At the optB88-vdW level, Ag2CuPS4 (#82) (remark: doubtful: it includes the strain energy of another functional's geometry) shows a formation energy from the elements of -0.3 eV atom⁻¹.
At the DFT (PBEsol) level, C15 Cr2Nb (+1.5% biaxial strain in (001), no Poisson relaxation) (remark: without LO-TO splitting) shows a highest optical phonon frequency at Γ of 393 cm^-1.
At the Stillinger-Weber (force field) level, HgZn3TeSe3 (Pm) shows a Hill-averaged shear modulus G_H of 27.45 GPa, a polycrystalline Young's modulus (Hill) of 72.29 GPa, a Poisson's ratio ν_H in the Hill approximation of 0.317, a polycrystalline longitudinal elastic wave velocity v_l of 4.058 km s⁻¹, a polycrystalline shear wave velocity of 2.102 km s⁻¹ and a Debye temperature from elastic wave velocities of 238.2 K.
At the DFT (PBEsol) level, Au3Cr (#221) shows a Debye temperature from elastic wave velocities of 166.7 K.
According to r2SCAN meta-GGA, Ba2Au2Sn (Immm) (+3% biaxial strain in the (100) plane, other dimensions held) (remark: without LO-TO splitting) has a highest optical phonon frequency at Γ of 90 cm^-1.
According to DFT-LDA, HfPdZn2 (#216) (remark: without LO-TO splitting) has a highest optical phonon frequency at Γ of 187 cm^-1.
At the MS2 level, AlGaLaZn2 (#44) shows a D(E) averaged from about 0.2 eV below to about 0.2 eV above E_F of 0.283 states/eV per atom.
According to MACE-MPA-0 (machine-learned potential), TiFeCoSi (F-43m) (+1.5% biaxial strain in the (001) plane, other dimensions held) has a ΔE vs. the undeformed cell of 8.837 meV per atom and an average in-plane stress (tensile positive) of 7.835 GPa.
At the HSE06 hybrid DFT level, Cd2MgO2S2Zn (#6) shows a calculated bandgap of 2.3 eV.
At the r2SCAN meta-GGA level, A15 IrMo3 shows a K_0 of 301 GPa.
According to DFT-LDA, AlV5 (#65) has a volume of 13 Å³ per atom.
At the DFT (PBEsol) level, AsBaSb (#38) (at 3 gigapascals) shows a calculated bandgap of 0.0 eV.
According to GW (G0W0 from PBE), β-cristobalite O2Si (#122) has a calculated bandgap of 8.9 eV. Measurements on O2Si (P3221) find an optical gap of 8.5 eV (the onset of absorption, not the exciton's peak, at 80 K, by optical absorption, on a single crystal).
At the r2SCAN meta-GGA level, Ba2Bi2O2Te3 (#12) (remark: doubtful) shows a conduction-band effective mass of 0.28 m_e.
According to r2SCAN meta-GGA, In4GaN5 (C2/m) has a formation energy from the elements of 0.1 eV atom⁻¹.
At the DFT (PBEsol) level, C3Nb5W (#156) (remark: without LO-TO splitting) shows a highest optical phonon frequency at Γ of 654 cm^-1.
At the MACE-MPA-0 (machine-learned potential) level, BeCd2O3 (#44) shows a formation energy from the elements of -1.6 eV atom⁻¹.
According to DFT (PBEsol), spinel Hf3N4 has a total-energy difference E − E_I-43d of 28.89 meV per atom.
At the PET-MAD-S 1.6 (machine-learned potential) level, Cu2HgPbS2Te2 (#42) shows a Hill-averaged shear modulus G_H of 10.78 GPa, a polycrystalline Young's modulus (Hill) of 30.29 GPa, a Poisson's ratio ν_H in the Hill approximation of 0.405, a polycrystalline longitudinal elastic wave velocity v_l of 3.175 km s⁻¹, a polycrystalline shear wave velocity of 1.270 km s⁻¹ and a Debye temperature from elastic wave velocities of 143.6 K.
According to HSE06 hybrid DFT, Z-phase CrNTa (+1.5% biaxial strain in (001), no Poisson relaxation) has a wavenumber of the lowest-lying optical phonon at the Brillouin zone centre (negative if imaginary) of 109.2 cm^-1.
At the DFT (PBEsol) level, AgAuTi4 (#123) shows an a of 2.950 Å, a unit cell dimension c of 11.45 Å, a calculated density of 8.275 g cm⁻³ and a mean nearest-neighbour (NN) spacing of 2.804 Å.
According to LC-ωPBE, O2Sn (#137) has a calculated bandgap of 8.5 eV. Experiment gives O2Sn (tetragonal, P42/mnm) a band gap of 3.6 eV.
At the DFT (PBEsol) level, In4KRbTe4Tl2 (#12) shows a formation energy from the elements of -0.3 eV atom⁻¹.
At the DFT (PBEsol) level, CuScSe2 (#113) (in the unit cell of ScCuS2) shows a wavenumber of the lowest-lying optical phonon at the Brillouin zone centre (negative if imaginary) of 69.60 cm^-1.